Simulation summary

Within HSE, a (101)-oriented Au2ZnAt4 surface (No. 121) (11.4 Å thick film) is found to have a calculated minimum direct energy gap of 1.894 eV.

Within GGA-PBEsol, BaFeN3 (No. 12) is found to have a bulk modulus B of 50 GPa.

Within HSE, Cu8Ni4InSn3 (No. 107) (remark: doubtful: it relaxed to a cell whose proportions differ from the given one's by over 8%) is found to have a calculated bandgap of 0.00 eV.

Within HLE17, the B_C defect (next to 4 Nb) in ZrNb2Si2C5 (No. 156) (1 out of 20) is found to have a density of states N(E) averaged over approximately EF ± 0.4 eV of 0.315 states/eV per atom.

Within vdW-DF2, the V_Sn (q = 0) defect in a sheet of Cu2SnCl6 (36-atom cell, μi = μi(pure element)) (remark: doubtful: it includes the strain energy of another functional's geometry) is found to have an energy of formation of 3.00 eV.

Within GGA-PBEsol, the V_O (q = 0) defect in SrNbO3 (No. 167) (40-atom cell, μi = μi(pure element)) (remark: doubtful) is found to have an energy of formation of 6.04 eV.

Within HSE, Cd4ZnSSe4 (R3m) is found to have a calculated largest energy gap near the Fermi level of 1.601 eV and a calculated E_LUMO − E_HOMO of 1.601 eV.

Within GGA-PBEsol, a (100)-oriented BaNi2Ga2 surface (No. 139) (4.2 Å thick film) (remark: doubtful) is found to have a density of states N(E) averaged over approximately EF ± 0.2 eV of 0.726 states/eV per atom.

Within r²SCAN, Sr2MnGe2O7 melilite is found to have a maximum local spin moment of 4.189 μB. As measured, it has an ordered moment of 3.99 μB (for Mn, 2.5 K, neutron powder diffraction).

a (0001)-oriented EuHg3 surface (No. 194) (5.0 Å thick film) was studied in r²SCAN+SOC (remark: not the ground state), where its density of states N(E) averaged over approximately EF ± 0.2 eV equals 0.828 states/eV per atom, its maximum local spin moment equals 6.579 μB and its maximum magnitude of the site-projected orbital moment equals 0.174 μB.

Within PBEsol+DMFT, a (111)-oriented Mn8N surface (No. 225) (16.5 Å thick film) is found to have a calculated bandgap of 0.00 eV.

HfZr5N6 (No. 189) was studied in r²SCAN, where its mean atomic volume equals 13.2 Å3/atom.

a (010)-oriented CuMnBiSe3 surface (No. 11) (7.9 Å thick film) was studied in GGA-PBEsol (remark: not the ground state), where its net spin moment equals 0.83 μ_B/atom.

The V_Sb (q = 0) defect (site 1 of 2) in Sn4Sb3Te (No. 65) (32 atoms per supercell) was studied in GGA-PBEsol, where its density of states N(E) averaged over approximately EF ± 0.4 eV equals 0.484 states/eV per atom.

The Bi_S defect (site 1 of 2) in InPS2Se2 (No. 1) (1 out of 12) was studied in DD-RSH-CAM, where its calculated largest energy gap near the Fermi level equals 1.872 eV, its calculated E_LUMO − E_HOMO equals 1.872 eV, its total magnetization of the cell equals 1 μB and its maximum local spin moment equals 0.424 μB.

Within HSE, a slab cut parallel to the (001) plane of PtNi2 (about 11 Å thick, with copper in place of the outermost nickel) (remark: doubtful: the cells may be in different spin or electronic states, so their differences needn't come from the stated change) is found to have a density of states N(E) averaged over approximately EF ± 0.2 eV of 0.293 states/eV per atom, a DOS spin polarization near EF of -27.22 % and a maximum local spin moment of 1.261 μB.

A two-dimensional (2D) nanosheet of FeTaTe3 (No. 11) (2-layer-thick film) was studied in HSE06+D3(BJ) (remark: doubtful), where its work function Φ equals 4.80 eV.

Within r²SCAN+rVV10, TiNb2WCo2 (No. 107) is found to have a density of states N(E) averaged over approximately EF ± 0.4 eV of 1.040 states/eV per atom.

Within AM05, a (311)-oriented L12 FePd3 surface (5.8 Å thick film) (remark: doubtful: it includes the strain energy of another functional's geometry) is found to have a γ_surf of 2.11 J/m^2.

Within HSEsol, a (110)-oriented RbCrCl3 surface (No. 15) (12.0 Å thick film) (remark: not the ground state; doubtful: it includes the strain energy of another functional's geometry) is found to have a γ_surf of 0.09 J/m^2.

Within r²SCAN+rVV10, Ba2MnTe3 (No. 62) (remark: not the ground state) is found to have a maximum local spin moment of 4.476 μB.

Si substituting for Zn in ZnSnSb2 (I-42d) (1 in 8) was studied in HSE (remark: doubtful: the moment doesn't fit the electron count, so bands are partly filled on this k-mesh), where its calculated E_LUMO − E_HOMO equals 0.000 eV, its total magnetization of the cell equals 0.500 μB and its maximum local spin moment equals 0.040 μB.

Within r²SCAN, the V_Ti (q = 0) defect (next to 6 Al and 6 Ti) in Ti2Al (No. 189) (Al-rich case, periodic cell with 36 atoms) is found to have an energy of formation of 2.60 eV.

Within SCAN+rVV10, a neutral S-on-Te antisite (site 1 of 2) in Y8As3Te4S (R-3m) (32-atom cell) is found to have a density of states N(E) averaged over approximately EF ± 0.4 eV of 0.367 states/eV per atom.